Simulation summary

| Compound | Space group | Theory | Remark | Result | experimental value |
|---|---|---|---|---|---|
| Mn2CaGeN4 | No. 1 | DFT (r2SCAN) | - | formation energy -0.60 eV per atom | - |
| BeRh2V | No. 225 | DFT (PBEsol) | - | magnetic moment 0.00 μB per atom | - |
| FeTi(BO3)2 | R-3 | r2SCAN+U | - | magnetic moment 0.00 μB per atom | - |
| NiMnSi | No. 189 | DFT (r2SCAN) | the magnetic order is undecided | largest atomic moment 3.31 μB; magnetisation 1.05 T; size of the spin polarisation at Fermi level 16 %; lead of parallel spins over the best other order 1 meV per magnetic atom | NiMnSi (Pnma): net moment = 0.873 μB/atom |